Computed values

| Crystal | Space group | Case | observed | Functional | Volume [Å³/atom] |
|---|---|---|---|---|---|
| MnSSe$_{4}$Zn$_{4}$ | Imm2, orthorhombic | - | - | r²SCAN | 22.5 |
| Cl$_{5}$KNa$_{4}$ | C2/m, monoclinic | - | - | r2SCAN+rVV10 | 23.3 |
| LaNbSi | P4/nmm | - | - | r²SCAN | 23.4 |
| 4H-strontium manganese trioxide | - | - | volume 11.64 Å³/atom (diffraction) | r2SCAN+U | 11.7 |
| Er$_{2}$Fe$_{3}$Ga | R-3m, rhombohedral | - | - | r²SCAN | 16.6 |
| CaO$_{4}$Ti$_{2}$ | Cmcm, orthorhombic | - | volume 10.87 Å³/atom (diffraction) | r²SCAN | 10.7 |
| As$_{2}$LaNi | I-4m2, tetragonal | - | - | r2SCAN+rVV10 | 20.3 |
| GeLi$_{4}$Mg | P-3m1, trigonal | - | - | r²SCAN | 17.4 |
| germanium monotelluride | Pnma, orthorhombic | - | GeTe (Fm-3m): volume 27.27 Å³/atom (diffraction) | r2SCAN+rVV10 | 28.3 |
| Na$_{3}$Sn | I4/mmm, tetragonal | - | - | r²SCAN | 27.6 |
| AlCdCuTe$_{3}$ | I-42d, tetragonal | - | - | r²SCAN | 29.8 |
| B$_{10}$PtSr$_{2}$ | Pbam, orthorhombic | - | - | HSEsol | 10.8 |
| BaCu$_{2}$O$_{2}$ | I4$_{1}$/amd, tetragonal | - | volume 16.48 Å³/atom (diffraction) | r2SCANh | 16.4 |
| GeTeY$_{2}$ | R-3m, rhombohedral | - | - | r²SCAN | 27.8 |
| Fe$_{3}$NiSi | R3m, rhombohedral | - | - | r²SCAN | 11.2 |
| magnesium telluride | F-43m, cubic | - | MgTe (P63mc): volume 33.00 Å³/atom (diffraction) | r2SCAN+rVV10 | 33.4 |
| eta-Ni$_{3}$Ti | - | - | volume 11.67 Å³/atom (diffraction) | r²SCAN | 11.4 |
| Pd15PtCd4 | P4/mmm | - | - | r²SCAN | 15.7 |
| AlCuSeTe | I2$_{1}$2$_{1}$2$_{1}$, orthorhombic | - | - | r2SCAN+rVV10 | 24.1 |
| MgO$_{5}$V$_{2}$ | Cmcm, orthorhombic | - | - | r2SCAN+U | 12.6 |
| RbN2 | Immm | - | - | r²SCAN | 21.7 |
| La$_{5}$Sn$_{3}$ | P6$_{3}$/mcm, hexagonal | no spin | - | r²SCAN | 34.7 |
| ZrV | Fd-3m | - | - | r²SCAN | 18.1 |
| Ca$_{2}$Ir$_{3}$Mn | R-3m, rhombohedral | - | - | r²SCAN | 17.8 |
| Ba3SrI8 | Pm | - | - | r²SCAN | 42.5 |
| Al$_{16}$Rh$_{7}$Ti$_{6}$ | Fm-3m, cubic | - | - | PBEsol | 14.9 |
| henmilite (B$_{2}$Ca$_{2}$CuH$_{12}$O$_{12}$) | P-1, triclinic | - | - | r2SCAN+rVV10 | 8.2 |
| BaLi$_{2}$P$_{2}$ | I4/mmm, tetragonal | - | - | r2SCAN+rVV10 | 19.7 |
| Ca2Al3Si | P6/mmm | - | - | r²SCAN | 23.8 |
| CsCl-type CoSc | - | - | volume 15.55 Å³/atom (diffraction) | r²SCAN | 15.4 |
| Co$_{2}$Fe$_{2}$Ge | R-3m, rhombohedral | - | - | r²SCAN | 11.5 |
| K$_{2}$S$_{4}$Te | P1, triclinic | - | - | r2SCAN+rVV10 | 30.6 |